DFT results

formula; symmetry; system; measured; theory; remark; result
CaPb3Ge2O8; C2; -; -; r2SCAN; doubtful: the cell and its end members may not have kept one structure; ΔE_mix vs. Fddd Ca2GeO4 and Fddd Pb2GeO4 -5.636 meV atom⁻¹
ordered Sc0.625In0.375N; No. 160; Ti substitutional on In (site 1 of 3), 1/9 substitution; -; r2SCAN; -; "lattice constant a 3.220 Å; c-axis lattice parameter 62.68 Å; mean dopant-site bond length (CN = 6) 2.179 Å; change in cell volume per atom -0.967 %"
wolframite-type VInO4; No. 13; Mn substitutional on vanadium, 1/4 substitution; -; LDA; -; ΔE_sub 3.8 eV
NbFeIrAl; F-43m; (110) surface, 8.6 Å film; -; HISS; -; "DOS within ~0.2 eV of EF 0.213 states/eV per atom; spin polarization P close to the Fermi level 56.71 %; largest on-site spin moment 2.823 μB"
CaZnTa2N2O4; I-42m; -; -; MACE-MPA-0+D3(BJ) (machine-learned potential); -; ΔE_mix vs. I4/mcm CaTaNO2 and I4/mcm ZnTaNO2 -3.375 meV atom⁻¹
ordered Ge0.5Si2.5C; No. 156; P substitutional on C (next to 4 Si), 1/8 substitution; -; r2SCAN; -; "lattice constant a 3.498 Å; c-axis lattice parameter 11.85 Å; mean dopant-site bond length (CN = 4) 2.351 Å; change in cell volume per atom 4.232 %"
Pt5NiAl9; No. 146; -; -; PBEsol; -; cell volume per atom 16 Å^3/atom
MoLiRbO4; No. 9; Na substitutional on Li, 1/4 substitution; -; HSE06; -; ΔE_sub 0.8 eV
CoFe7; No. 47; Al substitutional on Co, 1/4 substitution; -; PBEsol; -; "DOS within ~0.4 eV of EF 0.881 states/eV per atom; spin polarization P close to the Fermi level 19.70 %; net spin magnetisation per cell 66.97 μB; largest on-site spin moment 2.397 μB"
Ga2NiIr4Mg; No. 123; -; -; PBEsol; -; "DOS within ~0.4 eV of EF 0.608 states/eV per atom; spin polarization P close to the Fermi level -9.36 %; largest on-site spin moment 0.758 μB"
In4Rb4PoTe3; No. 8; -; -; HSE06; doubtful: it includes the strain energy of another functional's geometry; ΔE_mix vs. Cmcm RbInPo and Cmcm RbInTe 1.486 meV atom⁻¹
Ti4N3; I4/mmm; (100) surface, 8.4 Å film; -; PET-MAD-S 1.6 (machine-learned potential); -; surface formation energy 1.9 J/m^2
CdS; No. 160; (11-20) surface plane, 6.2 Å thick film; CdS (P63mc): ionisation energy 7.26 eV (photoemission); GAM; -; IP 6.0 eV
NaZnP; P63/mmc; Al substituting for Zn, 1 in 8; -; PBEsol; -; "calculated widest gap in the density of states around EF 0.817 eV; calculated highest occupied to lowest unoccupied eigenvalue gap 0.000 eV"
AlIn2ScN4; No. 160; (11-20) surface plane, 6.3 Å thick film; -; r2SCAN; -; surface formation energy 2.0 J/m^2
AlFeMnW; No. 216; -; -; LDA; -; "DOS within ~0.2 eV of EF 0.263 states/eV per atom; mean Fermi speed 2.168 10⁵ m/s"
Al2Ag2Ba; No. 129; (100) surface plane, 6.9 Å thick film; -; r2SCAN; -; DOS within ~0.2 eV of EF 0.613 states/eV per atom
Ga2MoTi3; No. 65; (100) surface plane, 8.5 Å thick film; -; r2SCAN; -; DOS within ~0.2 eV of EF 0.953 states/eV per atom
GaBa; No. 194; neutral Ga on the Ba site, supercell size: 24 atoms, chemical potential limit: Ba-rich; -; PET-OMAD-S (machine-learned potential); -; E_f 0.6 eV
Pd7Cu2; P-31m; Zn substituting for Cu, 16.7% Zn; -; r2SCAN; -; DOS within ~0.4 eV of EF 1.099 states/eV per atom
TiZrPb2O6; No. 160; Ga substitutional on Ti, 1/4 substitution; -; PET-MAD-S 1.6+D3(BJ) (machine-learned potential); -; ΔE_sub 4.9 eV
K2CdGeSe4; I-42m; -; -; PET-OMat-S (machine-learned potential); -; cell volume per atom 29 Å^3/atom
SiC; No. 156; Se substitutional on C (site 5 of 5), 1/20 substitution; -; r²SCAN-L; -; ΔE_sub 4.1 eV
Ru2V3; No. 123; (110) surface plane, 8.4 Å thick film; -; HSE06; -; work function 4.7 eV
cotunnite HfO2; -; (010) surface plane, 9.9 Å thick film; bulk HfO2 (phase not stated): band gap 6.0 eV; r2SCAN; -; calculated VBM–CBM gap 4.3 eV
AlY8; No. 139; -; -; SCAN+rVV10; -; DOS within ~0.2 eV of EF 1.579 states/eV per atom
Nb2TaHf3C6; No. 12; (010) surface plane, 14.4 Å thick film; -; HSE12s; doubtful: it includes the strain energy of another functional's geometry; surface formation energy 3.7 J/m^2
GaTi3; No. 223; neutral H interstitial defect, supercell size: 32 atoms, chemical potential limit: Ga-rich; -; PBEsol; -; E_f -0.5 eV
AgPd14Mn; No. 123; -; -; HISS; -; largest on-site spin moment 4.511 μB
CoRuY2; No. 123; Mn substitutional on Co, 1/8 substitution; -; r2SCAN; doubtful: the cells may be in different spin or electronic states, so their differences needn't come from the stated change; ΔE_sub -1.6 eV
RhAsS; No. 29; (010) surface plane, 5.8 Å thick film; -; HSE06; -; "average nearest-neighbor distance 2.260 Å; slab thickness between the outermost nuclei 4.086 Å; shortest interatomic distance 2.254 Å"
Al2AsBi; No. 122; -; -; HSE06; -; "calculated widest gap in the density of states around EF 1.327 eV; calculated highest occupied to lowest unoccupied eigenvalue gap 1.327 eV"